Simulation summary

Q: What does r²SCAN give for Mn12Dy11C18 (I-43m)?
A: The compression modulus is 155 GPa.

Q: What does r2SCAN+rVV10 give for potassium metavanadate (Pbcm)?
A: The compression modulus is 37 GPa.
When it is measured, the bulk modulus is 84.7 GPa (single crystal, linear P-V fit, diamond-anvil single-crystal XRD).

Task: estimate the r²SCAN result for skutterudite Co2Ge3Te3.
Answer: compression modulus 92 GPa

Task: estimate the PBEsol result for AuOs2Zr3Sb3 (Imm2).
Answer: compression modulus 148 GPa

Q: What does r²SCAN give for ZnCd3Au4 (Im-3m)?
A: The compression modulus is 112 GPa.

Q: What does r²SCAN give for AuSiP (P6_3mc)?
A: The compression modulus is 87 GPa.

Task: estimate the r2SCAN+U result for vanadium(V) oxide (P4_2/m).
Answer: compression modulus 74 GPa
Experiment gives V2O5 (Pmmn) a bulk modulus of 50 GPa.

Task: estimate the r²SCAN result for ZnCu3Te4 (I-42m).
Answer: compression modulus 58 GPa

Q: What does r2SCAN+U give for Ti2Nb7O9 (P4/mmm)?
A: The compression modulus is 246 GPa.

Q: What does r2SCAN+rVV10 give for TlBiSe2 (Fd-3m)?
A: The compression modulus is 46 GPa.
Measurements on TlBiSe2 (R-3m) find a bulk modulus of 35.1 GPa (powder, equation of state under pressure).

Q: What does r²SCAN give for Nb2Ge (I4/mcm)?
A: The compression modulus is 189 GPa.

Task: estimate the r2SCAN+rVV10 result for Ge4Re3Te3 (Im-3m).
Answer: compression modulus 145 GPa